| Formula | Space group | Case | observed | Theory | Remark | Result |
|---|---|---|---|---|---|---|
| In2O3 | Fdd2, orthorhombic | - | In2O3 (cubic, Ia-3): electron mass 0.3 m_e | PBE+D4 | - | me* 0.15 m0 |
| ordered In0.75Ga0.25N | P63mc, hexagonal | - | - | LDA | doubtful: it includes the strain energy of another functional's geometry | formation energy from the elements -0.32 eV per atom |
| Rb2Cs2PCl | R-3m | - | - | PET-OMat-S (machine-learned potential) | - | volume 48.7 Å3/atom |
| TaNbN2 | Ama2 | - | - | SevenNet-l3i5 (machine-learned potential) | - | transverse elastic wave velocity in the polycrystal 4.077 km/s; Debye temperature from elastic constants 606.2 K |
| ZnSnS2 | Pm, monoclinic | - | - | rVV10 | - | volume 26.0 Å3/atom |
| PdCo2 | P-3m1, trigonal | - | - | LDA | - | density of electronic states g(E) within roughly 0.2 eV on either side of the Fermi level 0.919 states/eV per atom; average vF 3.592 10⁵ m/s; electron spin polarization in an energy window around EF -60.76 %; maximum site-projected spin moment 1.779 μB |
| VMnBa2O6 | Pmm2, orthorhombic | - | - | PBE | doubtful: it includes the strain energy of another functional's geometry | formation energy from the elements -2.59 eV per atom |
| ordered Al0.75In0.25 | I4/mmm, tetragonal | biaxially strained by +1% in the (001) plane | - | LDA | doubtful: the k-mesh, or the interpolation on it, may be too coarse | strain energy per atom 0.631 meV per atom; half-trace of the in-plane stress tensor (compression negative) 0.380 GPa |
| Ag3Cu3Sn2 | Pmm2 | - | - | AM05 | - | volume 16.4 Å3/atom |
| YAgO2 | P63/mmc, hexagonal | - | - | PBEsol | without LO-TO splitting | highest optical phonon frequency at Γ 653 cm^-1 |
| wurtzite CuCl | P63mc | - | a = 3.91, c = 6.42 Å (high-temperature form, above 412 C); CuCl (γ, zincblende, F-43m): density 4.14 g/cm³ | PBEsol | - | cell length a 3.720 Å; unit cell dimension c 6.193 Å; volumetric mass density 4.431 g/cc; average nearest-neighbor distance ⟨dNN⟩ 2.275 Å; d_min(Cu–any atom) 2.275 Å |
| Cd5Pt5Sr2 | P-6m2, hexagonal | - | - | PW91 | - | formation energy from the elements -0.53 eV per atom |
| ordered Cd0.5Hg0.5Te | P-4m2, tetragonal | - | - | PBE | - | formation energy from the elements -0.32 eV per atom |
| InHgS | P4/mmm | - | - | LDA | - | volumetric mass density 7.437 g/cc; average nearest-neighbor distance ⟨dNN⟩ 2.690 Å; cell length a 3.667 Å; unit cell dimension c 5.768 Å; mean distance between the mercury site and the 2 closest atoms 2.593 Å |
| Nb5TiCN5 | P3m1, trigonal | P = 8 GPa | - | PBEsol | - | volume 10.2 Å3/atom |
| AuCs | Pm-3m, cubic | [111] axis strained by -2.25%, remaining dimensions unchanged | - | optB88-vdW | - | me* 0.22 m0 |
| TaZrSi4 | F222, orthorhombic | uniaxial [001] strain of +1% | - | PBE | - | density of electronic states g(E) within roughly 0.2 eV on either side of the Fermi level 0.226 states/eV per atom; strain energy per atom 1.640 meV per atom; uniaxial normal stress (compression negative) 3.367 GPa |
| ordered Ge0.5Si0.5O2 | I-4m2, tetragonal | - | - | PBE | - | formation energy from the elements -2.03 eV per atom |
| TiSeTe | P63mc | - | - | PBE+D3(BJ) | - | formation energy from the elements -0.80 eV per atom |
| ordered Si0.5Ge0.25Sn0.25 | P-4m2, tetragonal | - | - | LAK | - | calculated minimum direct band gap 0.833 eV |
| HfTaTi2Si4 | Pmmm | - | - | PBE | - | formation energy from the elements -0.42 eV per atom |
| InCuPt | F-43m, cubic | - | - | r²SCAN | - | density of electronic states g(E) within roughly 0.2 eV on either side of the Fermi level 0.384 states/eV per atom; average vF 10.07 10⁵ m/s |
| NbCs2PAs | Immm, orthorhombic | - | - | PBE | - | formation energy from the elements -0.05 eV per atom |
| CsCl-type HgLi | - | - | volume 17.76 Å³/atom (diffraction) | PBEsol | - | volume 17.2 Å3/atom |
| AlGaIn2O6 | P-6m2, hexagonal | - | - | PBE | - | C33 274.4 GPa; C44 97.23 GPa; Poisson's ratio from the Hill-averaged bulk and shear moduli 0.303; polycrystalline longitudinal sound velocity 6.826 km/s; transverse elastic wave velocity in the polycrystal 3.630 km/s; Debye temperature from elastic constants 532.9 K |
| AlBNAs | Cm, monoclinic | - | - | r²SCAN | - | density of electronic states g(E) within roughly 0.2 eV on either side of the Fermi level 0.119 states/eV per atom |
| ordered Mg0.5Zn0.5O | P3m1, trigonal | biaxially strained by -0.8% in the (0001) plane | - | PBE | - | volume 12.2 Å3/atom |
| Ti5ZrN4O6 | Cm, monoclinic | - | - | PBE | - | volume 12.2 Å3/atom |
| FeGd2SbO7 | Imma, orthorhombic | - | - | PBE+U | - | maximum site-projected spin moment 6.840 μB |
| Cd2MgSTe2 | Imm2, orthorhombic | biaxially strained by +1% in the (100) plane | - | PET-OMat-S (machine-learned potential) | - | volume 32.1 Å3/atom |
| ZrTiS3Se | P3m1 | +1.8% shear strain between [1-100] and [0001] | - | r2SCAN+D3(BJ) | - | average nearest-neighbor distance ⟨dNN⟩ 2.511 Å; minimum first-shell distance around Zr 2.543 Å; maximum distance from Zr to its first-shell neighbors 2.545 Å |
| AgMn3O6 | Cc, monoclinic | - | - | PBE+U | - | volume 13.8 Å3/atom |